formula, space group, system, theory, remark, result, experimental value
BaO₂Sn, "P4mm, tetragonal", same cell size and shape as PbSnO₂, r2SCAN+rVV10, without LO-TO splitting, highest Γ-point phonon frequency 495 cm⁻¹, -
Al₅N₆Sc, "P3m1, trigonal", -, LDA, -, computed Eg 2.95 eV, -
brookite (O₂Ti), -, "ε_[001] = -2%, uniaxial", PBE, -, cell volume per atom 10.9 A^3/atom, unstrained O2Ti (Pbca): volume 10.72 Å³/atom (diffraction)
W4SeS7, Cm, "-3.6% biaxial strain in the (100) plane, other dimensions held", PBE+D3(BJ), doubtful, conduction-band effective mass 0.39 m_0, -
zinc-blende CdS, F-43m, -, PBE, -, unit-cell edge length a 5.932 Å; ρ 4.597 g/cm³; ⟨dNN⟩ 2.569 Å; minimum first-shell coordination distance d_min of Cd 2.569 Å; longest center-to-vertex distance in the Cd coordination polyhedron 2.569 Å, "a = 5.825 Å (zincblende, 298 K), density 4.82 g/cm³ (cubic)"
ordered Sn₀.₅Ge₀.₅O₂, "Cmmm, orthorhombic", +1.5% equibiaxial strain in (010), PBE, -, computed Eg 0.26 eV, -
AsBaNi₂P, "P4mm, tetragonal", ferromagnetic (110) planes stacked antiferromagnetically, rVV10, -, largest local magnetic moment (spin contribution) 0.105 Bohr magnetons, -
anatase-type SnO2, I41/amd, -, PBE, doubtful, reciprocal of the direction-averaged inverse hole effective mass 4.023 m_0, -